Simulation summary

Crystal	Space group	System	experimental value	Method	Remark	Result
TiIrSi	No. 189	-	-	PBEsol+DMFT	-	largest long-lived d-shell local moment in the paramagnetic state 0.150 μ_B; max. instantaneous d moment 1.591 μ_B; mass enhancement factor 1.125
Hf2WIrO8	Cmm2	neutral W-on-Hf antisite (site 1 of 2), 24-atom cell	-	HSE06	doubtful: the run may have ended in a false, metastable or unconverged electronic or spin state	mean density of states in a window of roughly ±0.4 eV centred on EF 0.280 states/eV per atom
Sc12CuIn3	No. 123	-	-	r²SCAN	doubtful: the average over energy may be far from the value at the Fermi level itself, and can even change the other way	electron spin polarization in an energy window around EF 45.37 %
HfCuGe2	P4/nmm	(101) surface, 10.4 Å film	bulk HfCuGe2 (P4/nmm): band gap = 0 eV (a metal, no gap)	HSE06	-	computed band gap 0.00 eV
LaNi2GeN	No. 63	-	-	HSE06	-	mean density of states in a window of roughly ±0.2 eV centred on EF 0.332 states/eV per atom
ZrSn4S10	-	P substituting for S (site 2 of 5) in a sheet, 1 in 20	-	optB88-vdW	doubtful	CBM depth below vacuum 6.24 eV
tricobalt boride(100) surface	No. 62	t_film = 10.2 Å	-	r²SCAN	-	mean NN distance 2.006 angstrom; height difference between the highest and lowest nuclei in the film 9.521 angstrom; shortest interatomic distance d_min 1.907 angstrom
ScInSnF6	No. 143	sheet, 1L	-	vdW-DF-C09	-	cleavage energy 0.64 J/m2
RuNi4Al5	No. 123	-	-	LDA	doubtful: it includes the strain energy of another functional's geometry	E_f -0.70 eV atom⁻¹
CsH	P63/mmc	(10-10) surface, 7.4 Å film	CsH (Fm-3m): band gap = 4.4 eV (at zero pressure)	r²SCAN	doubtful	computed band gap 2.16 eV
B2PSb(11-20) surface	No. 160	t_film = 6.9 Å	-	HLE16	-	computed band gap 0.87 eV
CuCd2AlS4	No. 82	-	-	PBEsol	-	Debye temperature derived from elastic moduli 288.4 K
Y6TaO12	No. 148	S_{O} defect (next to 4 Y), S doping level: 8.33%	-	r²SCAN	-	mean density of states in a window of roughly ±0.4 eV centred on EF 0.167 states/eV per atom
CoSn	-	(10-10) film, about 10 Å thick, with Pb for the outermost Sn	-	r²SCAN	doubtful	work function Φ 3.98 eV
EuFeO3(100) surface	No. 62	t_film = 8.0 Å	-	HISS	not the ground state; doubtful: the result may owe much to the strain of another method's geometry	total magnetic moment per atom 1.93 μB per atom
MgLaNO(100) surface	No. 29	t_film = 14.2 Å	-	HISS	-	CBM depth below vacuum 1.33 eV